At the r2SCAN+rVV10 level, Ta2CTeSe in P3m1, trigonal shows a shear modulus of 49.6 GPa, a Young's modulus of 120 GPa, a Poisson ratio of 0.21, a density of 10.5 g/cm³, a hydrostatic bulk modulus of 56.7 GPa and a universal anisotropy index of 3.4.
At the DFT-r2SCAN level, ErAgSi in P-62m, hexagonal shows a shear modulus of 62.7 GPa, a Young's modulus of 155 GPa, a Poisson ratio of 0.24, a density of 8.65 g/cm³, a hydrostatic bulk modulus of 99.4 GPa and a universal anisotropy index of 0.12.
At the DFT-r2SCAN level, MgIrAl2 in Cmcm, orthorhombic shows a shear modulus of 39.3 GPa, a Young's modulus of 104 GPa, a Poisson ratio of 0.32, a density of 6.62 g/cm³, a hydrostatic bulk modulus of 96.2 GPa and a universal anisotropy index of 1.3.
According to DFT-r2SCAN, Ga4SnO8 in C2/m, monoclinic has a shear modulus of 72.5 GPa, a Young's modulus of 190 GPa, a Poisson ratio of 0.31, a density of 5.81 g/cm³, a hydrostatic bulk modulus of 157 GPa and a universal anisotropy index of 0.84.
According to r2SCAN+U, Mn2FeWO6 in P1, triclinic has a shear modulus of 52.8 GPa, a Young's modulus of 142 GPa, a Poisson ratio of 0.34, a density of 6.53 g/cm³, a hydrostatic bulk modulus of 144 GPa and a universal anisotropy index of 0.33.
At the DFT-r2SCAN level, Sc4Mg3Hf in P4/mmm, tetragonal shows a shear modulus of 33.3 GPa, a Young's modulus of 83.4 GPa, a Poisson ratio of 0.25, a density of 3.82 g/cm³, a hydrostatic bulk modulus of 56.0 GPa and a universal anisotropy index of 2.6.
According to r2SCAN+rVV10, C14H24AuKN2O6S2 in P-1, triclinic has a shear modulus of 4.9 GPa, a Young's modulus of 13.0 GPa, a Poisson ratio of 0.32, a density of 2.01 g/cm³, a hydrostatic bulk modulus of 12.0 GPa and a universal anisotropy index of 1.1.
According to r2SCAN+rVV10, Ba6In2OF in Fm-3m, cubic has a shear modulus of 17.5 GPa, a Young's modulus of 44.4 GPa, a Poisson ratio of 0.27, a density of 5.44 g/cm³, a hydrostatic bulk modulus of 32.2 GPa and a universal anisotropy index of 0.00.
At the DFT-r2SCAN level, PdAgGa4 in Fddd shows a shear modulus of 20.0 GPa, a Young's modulus of 54.7 GPa, a Poisson ratio of 0.37, a density of 7.70 g/cm³, a hydrostatic bulk modulus of 57.1 GPa and a universal anisotropy index of 4.3.
According to DFT-r2SCAN, Re3P4 in C2/m, monoclinic has a shear modulus of 149 GPa, a Young's modulus of 356 GPa, a Poisson ratio of 0.19, a density of 11.1 g/cm³, a hydrostatic bulk modulus of 193 GPa and a universal anisotropy index of 0.31.
According to DFT-r2SCAN, LaIrAl5 in P4/mmm, tetragonal has a shear modulus of 70.8 GPa, a Young's modulus of 171 GPa, a Poisson ratio of 0.20, a density of 5.71 g/cm³, a hydrostatic bulk modulus of 96.2 GPa and a universal anisotropy index of 0.10.
According to r2SCAN+rVV10, bismuthinite (Bi2S3) in Pnma, orthorhombic has a shear modulus of 19.1 GPa, a Young's modulus of 48.7 GPa, a Poisson ratio of 0.28, a density of 6.81 g/cm³, a hydrostatic bulk modulus of 33.9 GPa and a universal anisotropy index of 2.0. Experiment gives Bi2S3 (Pnma) a Young's modulus of 41.5 GPa, a density of 6.808 g/cm³ (bismuthinite, 299 K, X-ray cell volume) and a bulk modulus of 36.6 GPa (pressure-volume equation of state).